Computed values

When ordered TiP₀.₂₅Sb₀.₇₅ in Cmmm is calculated with PBEsol, the DOS within ~0.2 eV of EF is 0.584 states/eV per atom. We ran PET-OMAD-S (machine-learned potential) on Ge in Cmcm and found that its modulus of rigidity (Hill average) is 30.61 GPa, its Young's modulus E in the Hill approximation is 77.16 GPa, its ν_VRH is 0.261, its Vickers hardness (empirical model) is 4.622 GPa, its longitudinal acoustic velocity (polycrystalline average) is 4.402 km s⁻¹ and its polycrystalline transverse sound velocity is 2.505 km s⁻¹. In experiments on Ge (Fd-3m), the shear modulus is 53.82 GPa (298 K, quasi-isotropic), the Young's modulus is 128 GPa, the Vickers hardness is 8 GPa and the longitudinal speed of sound is 5400 m/s. In experiments on Ge (cubic, Fd-3m), the transverse speed of sound is 3.2 km/s. In experiments on Ge (diamond cubic, Fd-3m), the Poisson's ratio is 0.278 (125 to 375 K). When NiAu₂Cu in Pmmm is calculated with PBEsol (remark: doubtful: it relaxed to a cell whose proportions differ from the given one's by over 8%), the incompressibility is 184 GPa. We ran B1WC on MnCdTe₂ in P-4m2 and found that its frequency of the highest optical mode at Γ in the computed cell is 189.8 cm-1 and its maximum site-projected spin moment is 4.437 μB. We ran AM05 on TiNiPt5 in P4/mmm (remark: doubtful: it includes the strain energy of another functional's geometry) and found that its ΔHf is -0.28 eV/atom. When PbSi₄C₅ in Imm2 is calculated with PBEsol, the frequency of the lowest Γ-point optical mode (negative values denote imaginary frequencies) is 119.1 cm-1. We ran rVV10 on SnSe in P3m1 (-1.2% biaxial strain parallel to (0001)) (remark: doubtful: it relaxed to a cell whose proportions differ from the given one's by over 8%) and found that its frequency of the lowest Γ-point optical mode (negative values denote imaginary frequencies) is 130.5 cm-1. We ran r²SCAN on Ti₅CN₄ in P-6m2 and found that its DOS within ~0.2 eV of EF is 0.371 states/eV per atom, its near-EF spin polarization is -12.58 % and its maximum site-projected spin moment is 0.610 μB. We ran PET-OMAD-S (machine-learned potential) on Rh₂PdAuNi₄Ge₄ in I4mm and found that its frequency of the lowest Γ-point optical mode (negative values denote imaginary frequencies) is 65.85 cm-1. When In2O3 in C2/m (+3% uniaxial strain along [100], other dimensions held) is calculated with HSE06 (remark: without LO-TO splitting), the highest optical phonon frequency at Γ is 621 cm-1. In experiments on unstrained In2O3 (cubic bixbyite, Ia-3), the highest zone-centre phonon is 628 cm⁻¹ (powder, 300 K, Raman scattering). We ran AM05 on RbHg2InSe4 in I222 and found that its cell volume per atom is 33.2 A^3/atom. When PdNi₂Sn₄ in R-3m (pressurized to 16 GPa) is calculated with BLYP, the DOS within ~0.2 eV of EF is 0.302 states/eV per atom. When Pb3SnS2Se2 in Cmmm (at 4 GPa) is calculated with HSE06, the cell volume per atom is 25.7 A^3/atom. When GaAlBP3 in Imm2 is calculated with r²SCAN, the frequency of the lowest Γ-point optical mode (negative values denote imaginary frequencies) is 118.0 cm-1, the average lattice thermal conductivity at 300 K is 38.68 W/m·K and the isotropic average of the lattice thermal conductivity tensor at 300 K in the absence of isotopic disorder is 40.09 W/m·K. We ran r²SCAN+SOC on Hf6CNO in P312 (-1.5% uniaxial strain along [1-100]) and found that its theoretical bandgap energy is 0.00 eV. When Sr3Bi2 in R-3 is calculated with PBEsol, the incompressibility is 29 GPa. We ran HSE06 on NaAg2InCl6 in R3 (-1.5% biaxial strain in the (0001) plane) and found that its theoretical bandgap energy is 3.34 eV. When BaGaAs in P3m1 is calculated with LDA (remark: doubtful: the gap is so narrow that the bands may be inverted), the effective mass of electrons is 0.34 m_0. When NbWGe in P-62m is calculated with revTPSS (remark: doubtful: it includes the strain energy of another functional's geometry), the ΔHf is -0.30 eV/atom. We ran rMS-RPBEl on Fe₃As₂ in P-3m1 and found that its cell volume per atom is 13.2 A^3/atom. We ran AM05 on Ni₂Ag₃ in R-3m (keeping the Pt₂Ag₃ lattice) and found that its DOS within ~0.2 eV of EF is 1.056 states/eV per atom, its near-EF spin polarization is -50.62 % and its maximum site-projected spin moment is 0.333 μB. We ran optB88-vdW on SnSeS₄ in P2/m (pressurized to 2 GPa) and found that its frequency of the lowest Γ-point optical mode (negative values denote imaginary frequencies) is 77.41 cm-1. When GeAs in C2/m is calculated with r²SCAN, the DOS within ~0.4 eV of EF is 0.049 states/eV per atom. We ran LDA on ZrCo₂P₂ in P-3m1 (pressurized to 1.5 GPa) and found that its cell volume per atom is 13.4 A^3/atom.